First-principles data

Task: estimate the DFT (LDA) result for an atomically thin sheet of 1T-Se2Ti (layer count 2).
Answer: near-Fermi-level density of states (DOS, window half-width ≈ 0.2 eV) 0.280 states/eV per atom

Q: What does DFT-r2SCAN give for the (010) surface of HfZrO4 (Pmmn) (3.6 Å film)?
A: The IP is 6.42 eV.

Task: estimate the PET-OMAD-S+D3(BJ) (machine-learned potential) result for chalcopyrite As2GeZn.
Answer: cell volume per atom 21.7 Å³/atom
As measured, it has a volume of 22.40 Å³/atom (diffraction).

Q: What does LAK give for Ge2PdPt (#31)?
A: The near-Fermi-level density of states (DOS, window half-width ≈ 0.4 eV) is 0.250 states/eV per atom.

Task: estimate the DFT-PBEsol result for a (010) slab of NiP (#61) (6.9 Å thick).
Answer: vacuum work function 5.22 eV

Task: estimate the DFT-PBEsol result for Ta substituting for Zr in C15 ZrFe2 (Fd-3m) (25% Ta).
Answer: near-Fermi-level density of states (DOS, window half-width ≈ 0.4 eV) 1.031 states/eV per atom, spin polarisation in the vicinity of the Fermi level -15.87 %, total magnetic moment per cell 11.71 μB and maximum atom-resolved spin moment 1.694 μB

Q: What does DFT-PBE give for NiO8SiTiZn3 (#160)?
A: The magnetic moment is 0.14 Bohr magnetons per atom.

Task: estimate the revPBE result for NbWO4 (F222).
Answer: calculated VBM–CBM gap 0.00 eV

Q: What does GFN1-xTB (tight binding) give for As replacing S in molybdenite (MoS2) (#194) (1-in-16 replacement) (remark: doubtful: it relaxed to a cell whose proportions differ from the given one's by over 8%)?
A: The calculated maximum gap around the Fermi energy is 0.661 eV and the calculated HOMO-LUMO energy gap ΔEHL is 0.000 eV.

Q: What does DFT-r2SCAN give for a (010) slab of AsIn3PSb (#8) (8.7 Å thick)?
A: The nearest-neighbor distance averaged over all atoms is 2.602 Å, the slab thickness between the outermost nuclei is 7.500 Å and the shortest interatomic contact is 2.522 Å.

Q: What does PET-OMat-S (machine-learned potential) give for the (11-20) surface of Pt3NiAl6 (P3m1) (4.2 Å film)?
A: The surface formation energy is 1.38 J/m2.

Task: estimate the DFT (LDA) result for Bi2SeTe2 (#160).
Answer: calculated VBM–CBM gap 0.28 eV
Measurements on Bi2SeTe2 (kawazulite, rhombohedral tetradymite-type, R-3m) find a band gap of 0.3 eV (single crystal, 295 K, infrared reflectance with Kramers-Kronig analysis).

Q: What does DFT-PBE give for Sc replacing Zr (site 1 of 2) in HfO8Zr3 (#38) (1-in-6 replacement)?
A: The a is 3.631 Å, the unit-cell edge length b is 7.262 Å, the c-axis length is 10.44 Å, the mean distance between the dopant and its 4 nearest neighbours is 2.099 Å and the change in average atomic volume is -0.108 %.

Q: What does rev-vdW-DF2 give for the (010) surface of PdNiGe2 (P21/m) (7.0 Å film)?
A: The vacuum work function is 4.69 eV.

Task: estimate the DFT-PBE result for NbP (#109).
Answer: cell volume per atom 16.0 Å³/atom

Q: What does revPBE give for the (110) surface of zinc-blende FeN (F-43m) (9.0 Å film) (remark: doubtful)?
A: The near-Fermi-level density of states (DOS, window half-width ≈ 0.2 eV) is 0.685 states/eV per atom.